Simulation summary

In the lab, Mg0.25Zn0.75O (alloy, wurtzite, P63mc) shows a band gap of 3.8 eV (film, 300 K, optical absorption).
Task: estimate the HSE result for ordered Mg0.25Zn0.75O (R3m).
Answer: theoretical smallest direct gap 2.813 eV

Q: What does SCAN+rVV10 give for IrPt3 (P4/mmm) (remark: doubtful)?
A: The mean Fermi velocity ⟨vF⟩ is 3.778 10⁵ m/s.

Q: What does SevenNet-0 (machine-learned potential) give for intermetallic IrCu2Al (F-43m)?
A: The stiffness matrix element C11 is 188.6 GPa, the stiffness matrix element C12 is 196.9 GPa and the stiffness matrix element C44 is 57.24 GPa.

Task: estimate the r²SCAN result for Rb2PoCl6 (Fm-3m).
Answer: CBM effective mass 0.62 m_0